First-principles data

Calculations on a Pb_{Li} center (site 1 of 2) in Li₂S₄SnZn (Pc, no. 7) (substituted fraction x = 1/8) with LDA (remark: doubtful: the moment doesn't fit the electron count, so bands are partly filled on this k-mesh) yield a calculated widest gap near the Fermi level of 1.220 eV and a calculated gap between filled and empty levels of 0.000 eV. When undoped Li2S4SnZn (Pc) is measured, the band gap is 2.87 eV (powder, diffuse reflectance).
With HSE12, we obtain for a neutral V_{S} center (next to 3 Hg and 1 Zn) in Hg₃MgS₆Zn₂ (Cm, no. 8) (36-atom supercell) a calculated widest gap near the Fermi level of 2.500 eV and a calculated gap between filled and empty levels of 2.500 eV.
With r2SCAN, we obtain for Pd substituting for Si in Mg2SiO4 (Fd-3m) (1 in 8) a calculated widest gap near the Fermi level of 3.474 eV and a calculated gap between filled and empty levels of 0.000 eV. In the lab, undoped Mg2SiO4 (forsterite, Pnma) shows a band gap of 8.4 eV (single crystal).
With HISS, we obtain for a neutral V_{Cl} center (site 3 of 3) in potassium manganese trichloride (P1̄, no. 2) (30-atom supercell) a calculated widest gap near the Fermi level of 3.579 eV, a calculated gap between filled and empty levels of 1.329 eV, a net spin moment of the cell of 1 μB and a largest spin moment on one atom of 4.494 μB.
With LC-ωPBE, we obtain for a neutral Znᵢ center in SeTe₃Zn₄ (P3m1, no. 156) (32-atom supercell) a calculated widest gap near the Fermi level of 4.138 eV, a calculated gap between filled and empty levels of 4.138 eV, a net spin moment of the cell of 0.000 μB and a largest spin moment on one atom of 0.000 μB.
Calculations on zinc-blende aluminum monophosphide with HSE06 yield a calculated widest gap near the Fermi level of 2.283 eV and a calculated gap between filled and empty levels of 2.283 eV. Measurements on it find a band gap of 2.45 eV (300 K, indirect absorption edge).
With HSE06, we obtain for Ba₂BiLuO₆ (R3̄, no. 148) a calculated widest gap near the Fermi level of 3.320 eV and a calculated gap between filled and empty levels of 3.320 eV.
Calculations on a neutral V_{Zn} center (site 1 of 3) in Cd₂SSe₄Zn₃ (R3m, no. 160) (30-atom supercell) with r2SCAN (remark: doubtful: the moment doesn't fit the electron count, so bands are partly filled on this k-mesh) yield a calculated widest gap near the Fermi level of 1.335 eV and a calculated gap between filled and empty levels of 0.000 eV.
Calculations on CdHgSSe (Cm, no. 8) with HISS+SOC yield a calculated widest gap near the Fermi level of 1.121 eV and a calculated gap between filled and empty levels of 1.121 eV.
Calculations on a P_{N} center (next to 1 N) in BaN₃W (C2/m, no. 12) (substituted fraction x = 1/18) with PBEsol yield a calculated widest gap near the Fermi level of 1.105 eV and a calculated gap between filled and empty levels of 1.105 eV.
Calculations on a neutral C interstitial in CaCO3 (P-1) (30-atom cell) with DD-r2SCANH yield a calculated widest gap near the Fermi level of 5.792 eV and a calculated gap between filled and empty levels of 5.792 eV.
Calculations on a neutral V_{Ag} center (site 2 of 2) in Ag₂BiCl₆Li (R3, no. 146) (30-atom supercell) with DD-r2SCANH yield a calculated widest gap near the Fermi level of 4.135 eV, a net spin moment of the cell of 1 μB and a largest spin moment on one atom of 0.167 μB.
Calculations on Al substituting for Si (site 4 of 5) in Ti3Si5C8 (Pm) (1 in 10) with vdW-DF yield a calculated widest gap near the Fermi level of 1.044 eV and a calculated gap between filled and empty levels of 0.000 eV.
Calculations on R-Nb2O5 (C2/m) with DSH yield a calculated widest gap near the Fermi level of 4.944 eV and a calculated gap between filled and empty levels of 4.944 eV. As measured, Nb2O5 (phase not stated) has a band gap of 3.48 eV.
Calculations on a neutral V_{Pb} center (site 3 of 4) in Pb₇STe₆ (C2/m, no. 12) (42-atom supercell) with HSE06 yield a calculated widest gap near the Fermi level of 1.265 eV and a calculated gap between filled and empty levels of 0.000 eV.
Calculations on CaCs₂H₄ (I4/mmm, no. 139) with PBEsol0 yield a calculated widest gap near the Fermi level of 4.634 eV and a calculated gap between filled and empty levels of 4.634 eV.
Calculations on a Sn_{Ga} center (site 1 of 3) in AlAs₈Ga₇ (Fmm2, no. 42) (substituted fraction x = 1/21) with TASK yield a calculated widest gap near the Fermi level of 1.540 eV and a calculated gap between filled and empty levels of 0.000 eV.
Calculations on a Bi_{Zr} center in orthorhombic strontium zirconium trioxide (Pnma, no. 62) (substituted fraction x = 1/8) with B3PW91 yield a calculated widest gap near the Fermi level of 1.954 eV and a calculated gap between filled and empty levels of 0.000 eV.
Calculations on a neutral Rh interstitial in SrRhO6I (P312) (27-atom cell) with r2SCAN+rVV10 yield a calculated widest gap near the Fermi level of 1.401 eV and a calculated gap between filled and empty levels of 0.000 eV.
With LDA, we obtain for SeTe₇Zn₈ (Cm, no. 8) a calculated widest gap near the Fermi level of 0.811 eV and a calculated gap between filled and empty levels of 0.811 eV.
With r2SCANh+SOC, we obtain for a Cd_{Hg} center (site 1 of 2) in BeHg₆Te₇ (R3, no. 146) (substituted fraction x = 1/12) (remark: doubtful: the k-mesh, or the interpolation on it, may be too coarse) a calculated widest gap near the Fermi level of 0.408 eV and a calculated gap between filled and empty levels of 0.408 eV.
With HSE06, we obtain for C substituting for N (next to 6 Sc) in Sc3InN4 (Pm-3m) (3.12% C) (remark: doubtful: the k-mesh, or the interpolation on it, may be too coarse) a calculated widest gap near the Fermi level of 0.734 eV, a net spin moment of the cell of 1 μB and a largest spin moment on one atom of 0.225 μB.
Calculations on HfS₆TiZr (P3m1, no. 156) with HSE06+D3(BJ) yield a calculated widest gap near the Fermi level of 1.196 eV and a calculated gap between filled and empty levels of 1.196 eV.
Calculations on a neutral Y-on-Sc antisite (site 1 of 3) in Y2Sc3InN6 (C2) (36-atom cell) with r2SCAN yield a calculated widest gap near the Fermi level of 1.120 eV and a calculated gap between filled and empty levels of 1.120 eV.